Compound, Space group, System, Theory, Remark, Result, lab value
Ti4PtZn, Cmmm, -, DFT (r2SCAN), -, lowest zone-center optical phonon frequency (negative if imaginary) 62.87 cm-1, -
Ca3Al4Cd2, P-62m, -, DFT (r2SCAN), -, crystal density 3.574 g/cm^3; average nearest-neighbor distance 2.923 Å; unit-cell parameter a 7.664 Å; c-axis length 4.138 Å; average distance from the Cd site to its 9 nearest neighbors 3.078 Å, -
ordered CaGa₂Se₂.₅S₁.₅, "P1, no. 1", -, DFT-PBEsol, -, v_L (polycrystal) 4.023 km s⁻¹; transverse wave speed c_T in a polycrystalline solid 2.308 km s⁻¹; Debye characteristic temperature from elastic data 267.1 K, -
ZrGe₂C₃, "Imm2, no. 44", on the lattice of ZrSi2C3, mBJ, -, calculated minimum direct band gap 1.381 eV, -
ZnIr₂V, "P4/mmm, no. 123", -, vdW-DF-cx, doubtful: it includes the strain energy of another functional's geometry, heat of formation -0.47 eV per atom, -
ω-titanium, -, -0.75% uniaxial strain along [0001], PET-MAD-S 1.6 (machine-learned potential), -, cell volume per atom 17.0 A^3/atom, unstrained Ti (P63/mmc): volume 17.66 Å³/atom (diffraction)
Ba3MgO4, Cmmm, -, SOGGA, -, directional harmonic mean hole mass ⟨1/m_h*⟩⁻¹ 0.816 m_0, -
In₂Ba₃O₅Se, "P4/mmm, no. 123", -, DFT (r2SCAN), -, average electron effective mass 0.22 m_0, -